Relaxed structures from a DFT study of Rh on Sb's site in Sb2Se3 (Pnma)

They can include metastable forms and reference structures, such as a clean host or a free molecule. Learned potentials proposed many of the starting structures, and made any amorphous part.

A periodic cell (RhSb47Se72, charge +1, atomic moments summing to 0.7 μB), relaxed in r2SCAN+rVV10:
120
Lattice="0 11.9659 11.609 0 11.9659 -11.609 -12.0115 0 11.609" pbc="T T T"
Se -0.633 10.989 -7.301
Se -0.641 14.973 -7.292
Sb -1.734 8.995 -5.357
Sb -1.732 12.979 -5.351
Sb -6.38 10.985 -3.808
Se -2.529 7.002 -3.557
Se -2.522 10.981 -3.55
Se -2.525 14.966 -3.544
Se -8.54 10.98 -2.238
Sb -0.338 3.021 -1.989
Sb -0.366 7.006 -1.978
Sb -0.362 10.985 -1.97
Sb -0.358 14.96 -1.972
Sb -0.37 18.941 -1.973
Se -5.37 8.984 -1.486
Se -5.372 12.988 -1.478
Se -5.375 16.999 -1.491
Se -1.526 5.011 -0.615
Se -1.546 8.997 -0.609
Se -1.54 12.975 -0.607
Se -1.541 16.951 -0.606
Se -1.531 20.949 -0.611
Sb -7.753 8.964 -0.441
Sb -7.762 12.986 -0.434
Sb -4.279 6.993 0.464
Sb -4.288 10.992 0.453
Sb -4.284 15 0.452
Sb -4.274 19.003 0.46
Se -10.471 10.984 0.629
Se -6.662 6.976 1.517
Se -6.666 10.985 1.523
Se -6.663 14.998 1.514
Sb -11.64 12.986 1.994
Se -3.556 4.938 2.226
Se -3.564 21.046 2.222
Se -3.502 8.985 2.271
Se -3.497 12.992 2.254
Se -3.5 16.996 2.266
Se -9.476 8.99 3.559
Se -9.474 12.987 3.564
Se -9.482 16.973 3.567
Sb -5.681 9.008 3.808
Sb -5.659 13.001 3.837
Sb -5.679 16.991 3.798
Sb -5.688 4.997 3.856
Sb -5.694 20.998 3.855
Se -0.649 6.995 4.326
Se -0.64 10.987 4.328
Se -0.64 14.967 4.32
Se -0.637 18.958 4.307
Se -4.509 19.028 5.149
Se -4.464 3.003 5.179
Se -4.507 6.962 5.156
Se -4.463 10.984 5.159
Se -4.459 15.01 5.157
Se -4.467 22.998 5.17
Sb -10.267 6.999 5.354
Sb -10.265 10.985 5.361
Sb -10.273 14.978 5.367
Sb -10.277 18.962 5.367
Sb -1.741 16.967 6.248
Sb -1.746 4.997 6.262
Sb -1.743 8.994 6.259
Sb -1.738 12.981 6.254
Se -7.543 1.019 6.436
Se -7.544 5.005 6.439
Se -7.555 20.963 6.438
Se -7.578 9.062 6.526
Se -7.528 12.988 6.476
Se -7.572 16.911 6.526
Se -11.376 5.014 7.297
Se -11.363 8.994 7.291
Se -11.364 12.977 7.309
Se -11.377 16.966 7.309
Sb -6.372 3.006 7.808
Sb -6.391 7.01 7.815
Sb -6.299 11.017 7.81
Sb -6.287 14.955 7.806
Sb -6.382 18.951 7.809
Se -2.538 6.991 8.062
Se -2.52 10.988 8.066
Se -2.514 14.978 8.061
Se -8.536 3.028 9.374
Se -8.547 7.039 9.367
Se -8.543 18.942 9.36
Sb -0.343 10.97 9.623
Se -8.347 11.261 9.573
Se -8.341 14.727 9.568
Se -5.347 9 10.096
Se -5.321 12.992 10.103
Se -5.332 16.988 10.084
Se -1.497 12.987 10.987
Rh -7.458 13 11.146
Sb -7.757 5.048 11.171
Sb -7.724 9.094 11.172
Sb -7.706 16.897 11.161
Sb -4.195 11.033 11.914
Sb -4.189 14.949 11.932
Se -10.468 3.021 12.24
Se -10.475 7.009 12.234
Se -10.455 10.986 12.232
Se -10.442 14.954 12.224
Se -10.475 18.953 12.23
Se -6.704 11.241 12.782
Se -6.705 14.75 12.784
Se -6.655 7.044 13.122
Sb -11.647 5.017 13.597
Sb -11.65 9.008 13.595
Sb -11.632 12.979 13.598
Sb -11.633 16.948 13.586
Sb -11.648 20.953 13.598
Se -3.487 12.994 13.803
Se -9.488 8.99 15.172
Se -9.48 12.973 15.181
Se -9.475 16.961 15.167
Sb -5.629 13.004 15.418
Sb -10.265 10.978 16.979
Sb -10.267 14.973 16.975
Se -11.378 8.982 18.92
Se -11.371 12.98 18.918

A periodic cell (RhSb47Se72), relaxed in r2SCAN+rVV10:
120
Lattice="0 11.9659 11.609 0 11.9659 -11.609 -12.0115 0 11.609" pbc="T T T"
Se -0.626 10.968 -7.309
Se -0.628 14.954 -7.306
Sb -1.733 8.98 -5.364
Sb -1.718 12.962 -5.359
Sb -6.369 10.961 -3.81
Se -2.53 6.987 -3.559
Se -2.51 10.97 -3.55
Se -2.512 14.95 -3.55
Se -8.536 10.96 -2.248
Sb -0.324 3.001 -2.002
Sb -0.352 6.988 -1.99
Sb -0.336 10.97 -1.98
Sb -0.335 14.947 -1.985
Sb -0.358 18.929 -1.99
Se -5.377 8.953 -1.497
Se -5.367 12.964 -1.49
Se -5.379 16.974 -1.499
Se -1.522 4.991 -0.637
Se -1.531 8.982 -0.628
Se -1.522 12.96 -0.629
Se -1.532 16.935 -0.63
Se -1.526 20.931 -0.635
Sb -7.759 8.927 -0.45
Sb -7.752 12.961 -0.446
Sb -4.273 6.955 0.444
Sb -4.264 10.962 0.442
Sb -4.267 14.974 0.441
Sb -4.275 18.98 0.445
Se -10.464 10.96 0.627
Se -6.644 6.952 1.51
Se -6.643 10.96 1.498
Se -6.646 14.966 1.497
Sb -11.638 12.962 1.986
Se -3.548 4.912 2.207
Se -3.474 12.967 2.233
Se -3.552 21.018 2.21
Se -3.48 8.961 2.251
Se -3.477 16.966 2.253
Se -9.474 8.966 3.545
Se -9.46 12.961 3.544
Se -9.476 16.955 3.547
Sb -5.666 4.974 3.836
Sb -5.658 8.981 3.778
Sb -5.638 12.966 3.82
Sb -5.657 16.953 3.776
Sb -5.674 20.962 3.839
Se -0.635 6.976 4.304
Se -0.636 10.968 4.312
Se -0.638 14.955 4.312
Se -0.633 18.944 4.303
Se -4.51 18.987 5.147
Se -4.449 2.976 5.17
Se -4.507 6.945 5.15
Se -4.45 10.954 5.152
Se -4.451 14.973 5.153
Se -4.452 22.952 5.169
Sb -10.262 6.978 5.353
Sb -10.253 10.964 5.353
Sb -10.255 14.954 5.353
Sb -10.264 18.942 5.357
Sb -1.736 4.978 6.246
Sb -1.739 8.97 6.241
Sb -1.733 12.964 6.243
Sb -1.738 16.952 6.242
Se -7.535 0.997 6.434
Se -7.549 4.981 6.428
Se -7.501 12.96 6.44
Se -7.544 20.942 6.423
Se -7.577 9.039 6.507
Se -7.578 16.883 6.511
Se -11.37 4.993 7.296
Se -11.358 8.974 7.286
Se -11.347 12.96 7.302
Se -11.361 16.947 7.29
Sb -6.366 2.993 7.799
Sb -6.406 6.991 7.819
Sb -6.304 10.989 7.809
Sb -6.301 14.928 7.809
Sb -6.405 18.924 7.82
Se -2.534 6.972 8.05
Se -2.512 10.963 8.057
Se -2.511 14.96 8.058
Se -8.535 2.997 9.36
Se -8.562 7.002 9.356
Se -8.561 18.923 9.356
Sb -0.329 10.952 9.608
Se -8.35 11.232 9.568
Se -8.346 14.689 9.57
Se -5.36 8.965 10.106
Se -5.328 12.962 10.109
Se -5.365 16.959 10.1
Se -1.492 12.962 10.966
Sb -7.76 5.025 11.159
Sb -7.741 9.084 11.184
Rh -7.461 12.959 11.156
Sb -7.744 16.839 11.184
Sb -4.186 11.006 11.901
Sb -4.185 14.92 11.895
Se -10.463 2.996 12.234
Se -10.47 6.988 12.235
Se -10.449 10.975 12.237
Se -10.447 14.945 12.233
Se -10.471 18.937 12.233
Se -6.685 11.207 12.789
Se -6.684 14.718 12.782
Se -6.647 7.006 13.121
Sb -11.649 4.99 13.584
Sb -11.649 8.987 13.587
Sb -11.637 12.962 13.597
Sb -11.643 16.938 13.584
Sb -11.652 20.934 13.588
Se -3.482 12.965 13.785
Se -9.482 8.977 15.159
Se -9.473 12.96 15.172
Se -9.477 16.941 15.158
Sb -5.609 12.967 15.418
Sb -10.261 10.963 16.974
Sb -10.264 14.955 16.973
Se -11.373 8.964 18.906
Se -11.365 12.96 18.915

A periodic cell (RhSb47Se72, charge +2), relaxed in r2SCAN+rVV10:
120
Lattice="0 11.9659 11.609 0 11.9659 -11.609 -12.0115 0 11.609" pbc="T T T"
Se -0.642 14.942 -7.334
Se -0.681 10.996 -7.244
Sb -1.709 12.996 -5.449
Sb -1.77 9.001 -5.339
Sb -6.359 10.864 -3.851
Se -2.594 11.04 -3.557
Se -2.518 15.044 -3.553
Se -2.506 6.948 -3.529
Se -8.534 10.875 -2.279
Sb -0.401 11.008 -2.173
Sb -0.344 2.995 -2.023
Sb -0.356 18.987 -2.035
Sb -0.324 7.006 -1.902
Sb -0.333 15.029 -1.942
Se -5.359 8.858 -1.529
Se -5.347 12.876 -1.511
Se -5.388 16.856 -1.513
Se -1.528 20.983 -0.71
Se -1.526 4.96 -0.621
Se -1.46 9.004 -0.636
Se -1.496 13.073 -0.649
Se -1.564 17.041 -0.635
Sb -7.755 8.823 -0.517
Sb -7.743 12.846 -0.499
Sb -4.271 10.842 0.338
Sb -4.261 14.89 0.44
Sb -4.29 18.896 0.419
Sb -4.227 6.774 0.469
Se -10.457 10.989 0.567
Se -6.608 6.894 1.549
Se -6.61 10.872 1.469
Se -6.654 18.849 1.517
Se -6.62 14.858 1.563
Sb -11.652 12.958 1.97
Se -3.54 4.808 2.223
Se -3.475 8.887 2.236
Se -3.476 12.859 2.216
Se -3.503 16.903 2.248
Se -3.504 20.888 2.196
Se -9.509 9.052 3.529
Se -9.481 12.936 3.544
Se -9.45 16.906 3.513
Sb -5.72 8.789 3.588
Sb -5.695 12.976 3.627
Sb -5.675 4.851 3.821
Sb -5.659 16.871 3.807
Sb -5.626 20.854 3.835
Se -0.52 7.073 4.057
Se -0.62 11.001 4.249
Se -0.645 14.989 4.153
Se -0.682 19.065 4.369
Se -4.581 6.852 5.13
Se -4.469 10.864 5.077
Se -4.452 2.872 5.169
Se -4.523 14.866 5.151
Se -4.487 18.89 5.186
Se -4.433 22.852 5.165
Sb -10.263 7.06 5.299
Sb -10.255 15 5.298
Sb -10.192 18.95 5.339
Sb -10.285 11.018 5.386
Sb -1.716 9.083 6.182
Sb -1.733 13.028 6.175
Sb -1.829 4.985 6.328
Sb -1.788 17.037 6.254
Se -7.576 4.892 6.412
Se -7.532 20.829 6.414
Se -7.628 8.983 6.59
Se -7.591 12.782 6.591
Se -7.612 16.749 6.563
Se -11.363 17.049 7.143
Se -11.35 4.964 7.173
Sb -5.962 10.87 7.307
Se -11.388 13.007 7.327
Se -11.419 9.034 7.386
Sb -6.382 2.897 7.737
Sb -6.407 6.91 7.807
Sb -6.41 18.797 7.813
Sb -6.338 14.769 7.904
Se -2.544 7.026 8.02
Se -2.451 10.993 7.977
Se -2.52 14.97 8.018
Se -8.55 2.882 9.32
Se -8.574 6.889 9.369
Se -8.559 18.814 9.364
Sb -0.267 10.98 9.589
Se -8.376 14.54 9.685
Se -8.871 11.137 9.978
Se -5.433 8.894 10.105
Se -5.339 12.848 10.128
Se -5.361 16.856 10.121
Se -1.505 12.95 10.909
Sb -7.793 4.916 11.074
Sb -7.725 16.672 11.22
Sb -7.731 8.873 11.327
Rh -7.488 12.782 11.289
Sb -4.197 14.731 11.841
Sb -4.15 10.875 11.876
Se -10.448 2.914 12.191
Se -9.64 11.723 12.196
Se -10.485 19.061 12.187
Se -10.497 6.903 12.26
Se -10.54 15.235 12.275
Se -6.674 14.584 12.827
Se -6.58 11.012 12.86
Sb -11.649 4.881 13.543
Sb -11.779 17.169 13.55
Sb -11.668 21.016 13.527
Sb -11.66 13.242 13.589
Sb -11.595 8.805 13.836
Se -3.452 12.849 13.772
Se -9.349 9.027 15.126
Se -9.455 12.98 15.051
Se -9.551 17.099 15.123
Sb -5.59 12.857 15.393
Sb -10.24 11.066 16.918
Sb -10.301 15.103 16.931
Se -7.546 12.856 17.999
Se -11.332 8.981 18.809
Se -11.348 13.019 18.812

A periodic cell (RhSb47Se72, charge -2), relaxed in r2SCAN+rVV10:
120
Lattice="0 11.9659 11.609 0 11.9659 -11.609 -12.0115 0 11.609" pbc="T T T"
Se -0.632 10.841 -7.286
Se -0.592 14.824 -7.313
Se -4.44 11.048 -6.414
Sb -1.76 8.859 -5.281
Sb -1.707 12.805 -5.278
Sb -6.359 11.003 -3.738
Se -2.463 14.83 -3.509
Se -2.594 6.988 -3.436
Se -2.461 10.917 -3.45
Se -8.534 11.003 -2.188
Sb -0.369 2.894 -1.959
Sb -0.377 6.91 -1.975
Sb -0.205 14.785 -2.048
Sb -0.29 18.767 -1.854
Sb -0.235 10.884 -1.793
Se -5.395 8.99 -1.453
Se -5.412 17.012 -1.477
Se -5.367 12.983 -1.43
Se -1.519 4.934 -0.574
Se -1.458 12.936 -0.579
Se -1.422 16.718 -0.582
Se -1.528 20.76 -0.574
Se -1.556 8.959 -0.533
Sb -7.786 8.939 -0.41
Sb -7.75 13.008 -0.393
Sb -4.34 19.125 0.429
Sb -4.279 6.957 0.469
Sb -4.248 10.974 0.494
Sb -4.262 15.032 0.476
Se -10.492 10.776 0.679
Se -6.658 6.956 1.528
Se -6.622 10.971 1.574
Se -6.629 15.01 1.565
Sb -11.661 12.818 2.07
Se -3.57 4.914 2.224
Se -3.425 12.998 2.243
Se -3.474 17.067 2.22
Se -3.62 21.113 2.181
Se -3.485 8.966 2.3
Se -9.512 8.774 3.58
Se -9.443 12.82 3.555
Se -9.47 16.879 3.567
Sb -5.658 17.029 3.735
Sb -5.663 8.982 3.804
Sb -5.612 12.989 3.798
Sb -5.685 4.974 3.879
Sb -5.691 21.034 3.86
Se -0.642 6.869 4.376
Se -0.722 10.915 4.411
Se -0.735 18.842 4.455
Se -0.718 14.905 4.566
Se -4.408 15.042 5.08
Se -4.499 19.076 5.143
Se -4.435 2.982 5.201
Se -4.51 6.926 5.186
Se -4.459 10.967 5.173
Sb -10.259 10.812 5.342
Sb -10.342 6.885 5.421
Sb -10.243 14.836 5.379
Sb -10.246 18.865 5.361
Sb -1.718 8.849 6.245
Sb -1.709 4.888 6.315
Se -7.558 4.96 6.446
Sb -1.797 12.768 6.377
Se -7.434 13.048 6.408
Sb -1.799 16.825 6.362
Se -7.537 21.027 6.445
Se -7.525 1.019 6.479
Se -7.597 9.055 6.535
Se -7.506 16.981 6.458
Se -11.353 8.885 7.331
Se -11.296 12.847 7.312
Se -11.305 16.824 7.304
Se -11.463 4.945 7.503
Sb -6.15 15.02 7.693
Sb -6.324 11.034 7.841
Sb -6.382 19.009 7.82
Sb -6.382 3.019 7.856
Sb -6.457 7.019 7.881
Se -2.473 6.821 8.112
Se -2.551 10.786 8.143
Se -2.578 14.853 8.177
Se -8.263 14.895 9.32
Se -8.56 19.003 9.338
Se -8.546 2.998 9.418
Se -8.631 6.977 9.367
Se -8.444 11.351 9.486
Sb -0.338 10.831 9.66
Se -5.319 13.024 10.012
Se -5.444 9.028 10.058
Se -5.333 17.043 10.088
Se -1.503 12.804 11.042
Rh -7.572 13.155 11.012
Sb -7.757 16.882 11.122
Sb -7.791 5.123 11.194
Sb -7.886 9.295 11.191
Se -9.838 14.168 11.699
Sb -4.32 11.136 11.815
Sb -4.218 14.97 11.868
Se -10.444 10.714 12.212
Se -10.491 2.868 12.292
Se -10.476 6.855 12.275
Se -10.52 18.667 12.311
Se -6.853 11.366 12.693
Se -6.704 14.821 12.722
Se -6.704 7.088 13.132
Sb -11.536 13.382 13.448
Sb -11.691 8.878 13.503
Sb -11.679 20.694 13.545
Sb -11.66 4.863 13.627
Se -3.567 12.995 13.765
Sb -11.882 16.533 13.772
Se -9.53 8.938 15.193
Se -9.621 16.764 15.186
Se -9.527 12.993 15.255
Sb -5.643 13.008 15.487
Sb -10.329 10.877 16.992
Sb -10.254 14.877 17.058
Se -11.358 8.865 18.927
Se -11.431 12.847 19.055

A periodic cell (RhSb47Se72, charge -4), relaxed in r2SCAN+rVV10:
120
Lattice="0 11.9659 11.609 0 11.9659 -11.609 -12.0115 0 11.609" pbc="T T T"
Se -0.614 10.979 -7.285
Se -0.612 14.95 -7.301
Se -4.282 10.71 -6.22
Sb -1.733 9.016 -5.356
Sb -1.706 12.975 -5.362
Sb -6.314 10.961 -3.896
Se -2.493 6.978 -3.547
Se -2.436 10.98 -3.522
Se -2.459 14.951 -3.528
Se -8.503 10.967 -2.271
Sb -0.28 2.994 -2.027
Sb -0.29 6.994 -2.02
Sb -0.246 10.954 -1.985
Sb -0.275 14.951 -1.965
Sb -0.282 18.948 -2.008
Se -5.363 8.964 -1.503
Se -5.329 12.979 -1.522
Se -5.327 16.987 -1.524
Se -1.454 5.009 -0.654
Se -1.481 8.978 -0.655
Se -1.483 20.927 -0.653
Se -1.474 12.951 -0.641
Se -1.473 16.936 -0.632
Sb -7.772 8.838 -0.523
Sb -7.705 12.925 -0.469
Sb -4.308 6.957 0.447
Sb -4.257 10.965 0.447
Sb -4.233 15.014 0.397
Sb -4.261 19.049 0.463
Se -10.442 10.951 0.635
Se -6.604 14.985 1.447
Se -6.635 6.939 1.543
Se -6.607 10.999 1.506
Sb -11.646 12.952 1.963
Se -3.537 4.89 2.145
Se -3.333 1.091 2.175
Se -3.421 8.97 2.22
Se -3.419 12.998 2.201
Se -3.431 16.995 2.209
Se -3.489 21.058 2.181
Se -9.476 8.977 3.548
Se -9.471 12.954 3.539
Se -9.486 16.958 3.539
Sb -5.64 4.943 3.753
Sb -5.57 12.985 3.802
Sb -5.62 16.977 3.788
Sb -5.574 8.972 3.859
Sb -5.576 20.999 3.889
Se -0.639 6.96 4.328
Se -0.672 10.924 4.333
Se -0.62 14.945 4.308
Se -0.63 18.963 4.312
Se -4.427 18.948 5.122
Se -4.375 3.056 5.237
Se -4.397 11.038 5.162
Se -4.412 14.999 5.157
Se -4.338 7.146 5.263
Sb -10.255 7.017 5.371
Sb -10.235 10.961 5.382
Sb -10.225 14.945 5.352
Sb -10.255 18.92 5.385
Sb -1.721 4.967 6.245
Sb -1.726 16.956 6.245
Sb -1.775 8.91 6.254
Sb -1.745 12.934 6.264
Se -7.534 12.96 6.349
Se -7.522 17.027 6.331
Se -7.473 1.021 6.37
Se -7.531 4.997 6.424
Se -7.497 8.973 6.367
Se -7.535 21.003 6.361
Se -11.343 4.989 7.285
Se -11.316 9.003 7.325
Se -11.321 12.97 7.288
Se -11.337 16.923 7.292
Sb -6.325 7.034 7.704
Sb -6.35 3.013 7.793
Sb -6.47 14.938 7.825
Sb -6.456 18.946 7.84
Sb -6.449 11.074 7.93
Se -2.493 6.935 8.09
Se -2.49 10.961 8.077
Se -2.48 14.965 8.053
Se -8.658 14.925 9.216
Se -8.504 3.005 9.366
Se -8.484 7.055 9.355
Se -8.603 11.053 9.363
Se -8.569 18.946 9.36
Sb -0.263 10.937 9.577
Se -5.36 13.029 9.962
Se -5.304 16.966 9.953
Se -5.362 9.058 10.088
Se -1.411 12.941 10.945
Sb -7.782 9.222 11.053
Sb -7.684 5.087 11.171
Sb -7.49 16.122 11.233
Sb -4.179 14.956 11.735
Sb -4.282 11.149 11.944
Rh -6.441 13.929 12.066
Se -10.436 2.995 12.245
Se -10.446 6.987 12.236
Se -10.454 10.95 12.267
Se -10.458 14.932 12.279
Se -10.435 18.937 12.257
Se -6.659 11.361 12.963
Se -6.629 7.025 13.102
Sb -11.648 4.989 13.561
Sb -11.66 8.97 13.586
Sb -11.691 12.935 13.6
Sb -11.663 16.947 13.59
Sb -11.65 20.919 13.581
Se -7.056 14.821 14.237
Se -9.493 8.959 15.165
Se -9.544 12.873 15.199
Se -9.505 16.992 15.185
Sb -5.478 13.017 15.427
Sb -10.287 10.915 16.979
Sb -10.242 14.949 16.951
Se -11.369 8.921 18.936
Se -11.357 12.955 18.918

A periodic cell (RhSb47Se72, charge -1, atomic moments summing to 0.8 μB), relaxed in r2SCAN+rVV10:
120
Lattice="0 11.9659 11.609 0 11.9659 -11.609 -12.0115 0 11.609" pbc="T T T"
Se -0.623 10.983 -7.31
Se -0.627 14.964 -7.305
Sb -1.73 8.987 -5.374
Sb -1.719 12.974 -5.357
Sb -6.37 10.979 -3.815
Se -2.519 6.996 -3.566
Se -2.501 10.985 -3.549
Se -2.505 14.954 -3.546
Se -8.529 10.986 -2.243
Sb -0.311 3.018 -2.011
Sb -0.344 6.998 -1.995
Sb -0.323 10.979 -1.984
Sb -0.324 14.957 -1.984
Sb -0.351 18.942 -1.994
Se -5.38 8.97 -1.511
Se -5.363 12.982 -1.494
Se -5.378 16.992 -1.512
Se -1.517 5.006 -0.644
Se -1.525 8.993 -0.633
Se -1.506 12.969 -0.626
Se -1.529 16.945 -0.636
Se -1.52 20.942 -0.64
Sb -7.753 8.933 -0.459
Sb -7.741 12.978 -0.439
Sb -4.266 10.977 0.434
Sb -4.27 14.995 0.435
Sb -4.258 6.949 0.468
Sb -4.261 19.021 0.465
Se -10.456 10.971 0.632
Se -6.634 6.971 1.518
Se -6.636 10.975 1.502
Se -6.639 14.985 1.503
Sb -11.638 12.978 1.974
Se -3.527 4.937 2.201
Se -3.475 8.983 2.248
Se -3.469 12.984 2.225
Se -3.531 21.027 2.203
Se -3.472 16.982 2.25
Se -9.469 8.982 3.538
Se -9.454 12.976 3.537
Se -9.47 16.963 3.543
Sb -5.64 4.992 3.804
Sb -5.649 9.001 3.785
Sb -5.623 12.984 3.827
Sb -5.646 16.967 3.781
Sb -5.65 20.982 3.806
Se -0.636 6.979 4.319
Se -0.633 10.982 4.314
Se -0.632 14.961 4.312
Se -0.629 18.964 4.31
Se -4.442 2.984 5.153
Se -4.51 6.966 5.16
Se -4.44 10.977 5.155
Se -4.439 14.986 5.154
Se -4.51 19.005 5.15
Se -4.445 22.978 5.154
Sb -10.252 6.994 5.349
Sb -10.246 10.981 5.347
Sb -10.249 14.963 5.349
Sb -10.256 18.949 5.356
Sb -1.736 4.988 6.238
Sb -1.741 8.989 6.245
Sb -1.733 12.974 6.242
Sb -1.734 16.953 6.244
Se -7.532 1.015 6.426
Se -7.546 4.986 6.416
Se -7.511 12.979 6.438
Se -7.543 20.974 6.411
Se -7.574 9.048 6.489
Se -7.577 16.908 6.492
Se -11.36 5.01 7.288
Se -11.354 8.992 7.278
Se -11.342 12.971 7.299
Se -11.36 16.954 7.286
Sb -6.368 3.01 7.794
Sb -6.418 7.004 7.806
Sb -6.351 11.009 7.844
Sb -6.347 14.942 7.846
Sb -6.419 18.947 7.805
Se -2.527 6.983 8.048
Se -2.503 10.975 8.055
Se -2.501 14.976 8.055
Se -8.527 3.008 9.364
Se -8.56 7.01 9.353
Se -8.56 18.945 9.355
Sb -0.315 10.958 9.599
Se -8.393 11.238 9.566
Se -8.396 14.719 9.561
Se -5.155 12.98 10.006
Se -5.375 8.981 10.088
Se -5.38 16.981 10.084
Se -1.447 12.975 10.977
Rh -7.484 12.981 11.127
Sb -7.751 5.056 11.15
Sb -7.748 9.138 11.195
Sb -7.751 16.816 11.194
Sb -4.212 11.062 11.825
Sb -4.215 14.9 11.809
Se -10.454 3.017 12.24
Se -10.47 7 12.237
Se -10.436 10.975 12.247
Se -10.435 14.967 12.243
Se -10.473 18.948 12.236
Se -6.692 11.233 12.76
Se -6.686 14.729 12.762
Se -6.635 7.021 13.128
Sb -11.65 5.008 13.59
Sb -11.661 9 13.579
Sb -11.619 12.975 13.591
Sb -11.657 16.949 13.575
Sb -11.654 20.947 13.593
Se -3.479 12.986 13.745
Se -9.488 8.988 15.155
Se -9.457 12.972 15.166
Se -9.485 16.953 15.151
Sb -5.59 12.983 15.381
Sb -10.252 10.976 16.963
Sb -10.252 14.968 16.963
Se -11.367 8.973 18.9
Se -11.364 12.974 18.915

A periodic cell (RhSb23Se36, charge -2), relaxed in r2SCAN+rVV10:
60
Lattice="0 0 -11.609 0 -11.9659 0 -12.0115 0 0" pbc="T T T"
Sb -4.349 -0.915 -11.189
Sb -4.501 -9.08 -11.125
Sb -4.31 -4.991 -11.116
Se -10.353 -0.918 -11.077
Se -10.451 -8.972 -10.966
Se -10.432 -5.017 -10.964
Se -6.639 -4.991 -10.041
Se -6.717 -8.963 -9.84
Se -6.605 -0.967 -9.819
Sb -11.696 -6.993 -9.669
Sb -11.603 -10.964 -9.627
Sb -11.546 -2.991 -9.615
Se -3.428 -7.075 -9.457
Se -3.426 -10.981 -9.366
Se -3.419 -3.049 -9.365
Se -9.532 -6.956 -8.051
Se -9.481 -10.957 -8.036
Se -9.43 -2.956 -8.036
Sb -5.607 -7.06 -7.866
Sb -5.602 -10.972 -7.776
Sb -5.538 -3.065 -7.735
Se -0.632 -8.958 -7.299
Se -0.62 -4.909 -7.327
Se -0.631 -0.963 -7.29
Se -4.391 -8.949 -6.405
Se -4.417 -1.01 -6.396
Se -4.391 -4.999 -6.346
Sb -10.253 -8.934 -6.229
Sb -10.256 -4.97 -6.24
Sb -10.263 -0.959 -6.207
Sb -1.765 -10.931 -5.413
Sb -1.764 -6.952 -5.38
Sb -1.78 -2.956 -5.383
Se -7.502 -7.09 -5.295
Se -7.572 -11.043 -5.233
Se -7.519 -3.043 -5.169
Se -11.363 -6.961 -4.354
Se -11.378 -10.944 -4.339
Se -11.386 -2.958 -4.316
Sb -6.375 -5.059 -3.86
Sb -6.571 -9.045 -3.748
Sb -6.445 -1.006 -3.711
Se -2.478 -8.929 -3.565
Se -2.468 -4.954 -3.55
Se -2.522 -0.956 -3.57
Se -8.612 -5.11 -2.387
Se -8.76 -1.043 -2.38
Se -8.721 -9.019 -2.283
Sb -0.328 -0.927 -2.054
Sb -0.302 -8.919 -1.99
Sb -0.287 -4.907 -1.991
Se -5.392 -3.032 -1.577
Se -5.452 -7.062 -1.52
Se -6.015 -11.261 -1.124
Se -1.518 -10.907 -0.658
Sb -7.898 -7.083 -0.651
Se -1.495 -6.913 -0.651
Sb -7.794 -2.929 -0.556
Se -1.458 -2.919 -0.634
Rh -7.978 -0.362 -0.136

A periodic cell (RhSb23Se36, charge -2), relaxed in r2SCAN+rVV10 with forces of up to 0.11 eV/Å left:
60
Lattice="0 0 -11.609 0 -11.9659 0 -12.0115 0 0" pbc="T T T"
Sb -4.281 -8.968 -11.225
Se -10.319 -9.22 -11.073
Sb -4.279 -4.912 -11.116
Sb -4.498 -0.802 -11.128
Se -10.396 -5.125 -10.956
Se -10.465 -1.174 -10.93
Se -6.604 -4.905 -10.03
Se -6.554 -8.904 -9.868
Se -6.708 -0.925 -9.834
Sb -11.581 -11.136 -9.573
Sb -11.505 -7.158 -9.637
Sb -11.683 -3.159 -9.626
Se -3.405 -10.895 -9.372
Se -3.372 -6.875 -9.382
Se -3.43 -2.829 -9.433
Se -9.45 -11.083 -8.014
Se -9.408 -7.119 -8.018
Se -9.504 -3.132 -8.036
Sb -5.616 -2.838 -7.891
Sb -5.569 -10.876 -7.779
Sb -5.484 -6.836 -7.739
Se -0.611 -9.076 -7.262
Se -0.597 -5.139 -7.276
Se -0.601 -1.089 -7.313
Se -4.373 -8.864 -6.383
Se -4.352 -4.858 -6.366
Se -4.42 -0.915 -6.408
Sb -10.238 -9.138 -6.188
Sb -10.229 -5.133 -6.207
Sb -10.235 -1.178 -6.213
Sb -1.746 -11.068 -5.377
Sb -1.746 -7.086 -5.373
Sb -1.733 -3.105 -5.362
Se -7.481 -2.889 -5.252
Se -7.557 -10.914 -5.217
Se -7.494 -6.923 -5.179
Se -11.351 -11.087 -4.32
Se -11.358 -7.093 -4.286
Se -11.327 -3.095 -4.33
Sb -6.349 -4.915 -3.842
Sb -6.444 -8.967 -3.721
Sb -6.544 -0.932 -3.717
Se -2.487 -9.083 -3.548
Se -2.435 -5.068 -3.535
Se -2.473 -1.098 -3.548
Se -8.737 -8.91 -2.38
Se -8.58 -4.872 -2.363
Se -8.694 -0.919 -2.243
Sb -0.278 -9.057 -2.047
Sb -0.262 -5.064 -1.971
Sb -0.302 -1.067 -1.961
Se -5.333 -6.903 -1.553
Se -5.431 -2.876 -1.513
Se -5.942 -10.629 -1.135
Sb -7.88 -2.889 -0.651
Se -1.482 -11.024 -0.633
Se -1.426 -7.059 -0.639
Se -1.493 -3.066 -0.628
Sb -7.727 -7.044 -0.496
Rh -7.938 -9.615 -0.156
